Q: What does DFT (PBEsol) give for ScLiCs₂Cl₆ [P3̄m1]?
A: The volume is 27 Å³ per atom.
In the lab, ScLiCs2Cl6 (R-3m) shows a volume of 27.66 Å³/atom (diffraction).

Q: What does RPA@r²SCAN give for IrCu2Al [F-43m]?
A: The formation energy is -0.3 eV per atom.

Q: What does DFT (PBEsol) give for IrNaF₆ [R3̄] (ε = +3% along [11̄00], all other strain components zero) (remark: doubtful: it relaxed to a cell whose proportions differ from the given one's by over 8%)?
A: The net magnetic moment is 0.2 μB per atom.

Task: estimate the TASK result for TiTaNb [P3m1].
Answer: density of states within about 0.2 eV of the Fermi level 1.260 states/eV per atom and mean Fermi velocity 3.387 10⁵ m/s

Task: estimate the r2SCAN meta-GGA result for Be₆S₅O [P31m] (biaxial ε∥ = +0.8%, (0001) plane).
Answer: volume 13 Å³ per atom

Q: What does DFT-LDA give for ordered PtS₁.₇₅Te₀.₂₅ [R3m] (remark: doubtful)?
A: The hole mass (harmonic mean over directions) is 1.168 m_e.

Q: What does BEEF-vdW give for Al₈N₅P₃ [P3m1]?
A: The formation energy is -0.8 eV per atom.

Q: What does LAK give for BaSrAsBr [R3m]?
A: The formation energy is -1.8 eV per atom.

Q: What does DFT-LDA give for MoHfGe₂ [Imm2]?
A: The volume is 17 Å³ per atom.

Task: estimate the rev-vdW-DF2 result for SnGeSTe [Pm].
Answer: volume 29 Å³ per atom

Task: estimate the HISS+SOC result for Tl2Ga2S3Te [P3m1] (at 1 GPa).
Answer: calculated smallest direct gap 0.565 eV

Task: estimate the r2SCAN meta-GGA result for TaCaNO₂ [I4/mcm].
Answer: hole mass (harmonic mean over directions) 0.395 m_e

Q: What does DFT (PBEsol) give for Ag8TeF6 [R-3]?
A: The elastic constant C33 is 135.1 GPa, the elastic constant C44 is 21.69 GPa, the Poisson's ratio (Hill average) is 0.397, the longitudinal speed of sound in a polycrystal is 3.046 km/s, the transverse speed of sound in a polycrystal is 1.259 km/s and the elastic Debye temperature is 170.3 K.

Task: estimate the r2SCAN meta-GGA result for Ta₃W₂ [C2/m].
Answer: volume 17 Å³ per atom

Q: What does r2SCAN meta-GGA give for B1 YN?
A: The volume is 15 Å³ per atom.
When it is measured, the volume is 14.50 Å³/atom (diffraction).

Q: What does HSEsol give for AlBN₂ [P3m1] (under biaxial strain of +1% in the (0001) plane, other dimensions fixed)?
A: The calculated smallest direct gap is 6.339 eV.